| formula | symmetry | case | functional | remark | magnetic moment [μB/atom] | experiment |
|---|---|---|---|---|---|---|
| Gd3ScO | Pm-3m | +2.4% biaxial strain in (001), no Poisson relaxation | HISS | not the ground state | 5.0 | - |
| ZrMnZn4 | F-43m | - | DFT (r2SCAN) | - | 0.2 | - |
| Mn2HgSeTe2 | Cm | - | DFT (r2SCAN) | not the ground state | 1.7 | - |
| AlB2-type MnB2 | - | strained +2.25% in shear between [0001] and [11-20] | DFT (PBEsol) | - | 0.0 | unstrained MnB2 (P6/mmm): saturation moment per atom 0.19 μB (per Mn atom, corrected for Mn3B4 impurity) |
| PtNO2F6 | Cmmm | pressure: 2 GPa | rVV10 | - | 0.1 | - |
| NiSn | P63/mmc | lattice parameters set to AuSn values | DFT (PBEsol) | - | 0.0 | - |
| GdAg2Si2 | I4/mmm | - | WC | - | 0.0 | - |
| InVO2 | R-3m | strained +1.5% in shear between [0001] and [1-100] | HSE03 | - | 0.5 | - |
| Pd5Co | P4/mmm | on the lattice of Rh5Co | DFT (r2SCAN) | - | 0.0 | - |
| Co2LiSn | Fm-3m | lattice parameters set to Co2FeSn values | rMS-RPBEl | - | 0.0 | - |
| Sr2FeO3 | Immm | - | r²SCAN-L | - | 0.5 | - |
| L12 CoPt3 | - | +3% biaxial strain in (001), no Poisson relaxation | r²SCAN+rVV10 | doubtful: the run may have ended in a false, metastable or unconverged electronic or spin state | 0.9 | unstrained Co0.25Pt0.75 (Pm-3m): saturation moment per atom 0.61 μB |
| Mg3Er | Fm-3m | - | PBEsol+SOC | - | 0.6 | - |
| CrTiSi3C5 | P3m1 | ε_biax = +0.5% in the (0001) plane | DFT (r2SCAN) | - | 0.2 | - |
| VSnS2Se2 | P-3m1 | lattice parameters set to NbSnS2Se2 values | rVV10+SOC | - | 0.2 | - |
| Fe2MnPd | Cmmm | - | MS0 | not the ground state | 2.5 | - |
| Li3RhO4 | Cmmm | - | DFT (LDA) | not the ground state | 0.2 | - |
| CrPd2Ni3P3 | Amm2 | - | hybrid DFT (HSE06) | - | 0.2 | - |
| Mn4CP | I422 | lattice parameters set to Mn4BC values | hybrid DFT (HSE06) | - | 1.7 | - |
| CaCoAgGe2 | F222 | - | DFT (r2SCAN) | - | 0.3 | - |
| InGaAlVAs4 | Pm | +1.6% axial strain in the [100] direction | DFT (r2SCAN) | - | 0.2 | - |
| MnGeF6 | P-1 | - | HISS | - | 0.0 | - |
| Fr2CsCuF6 | Fm-3m | lattice parameters set to Fr2CsAgF6 values | LAK | - | 0.2 | - |
| AgO2F6 | P-1 | at 1 GPa | vdW-DF-C09 | - | 0.1 | - |
| In2MnZnF6 | Fm-3m | ε_biax = -1% in the (110) plane | hybrid DFT (HSE06) | - | 0.5 | - |
| ScMnPb | P63/mmc | - | DFT (LDA) | - | 0.8 | - |
| V5Cr | P4/mmm | lattice parameters set to Ta5Cr values | r²SCAN+rVV10 | doubtful | 0.3 | - |
| MnFe2Co3 | P4/mmm | -1.2% biaxial strain in the (110) plane | r²SCAN+rVV10 | - | 2.3 | - |
| CaMn2P2 | P-3m1 | - | r²SCAN+SOC | - | 1.2 | - |
| PbMoF6 | R-3m | on the lattice of BaMoF6 | optB88-vdW | - | 0.2 | - |
| EuAgSF | P4/nmm | - | LDA+U | - | 1.8 | - |
| Mo2SSe2Te | P3m1 | on the lattice of Hf2SSe2Te | DFT (r2SCAN) | - | 0.7 | - |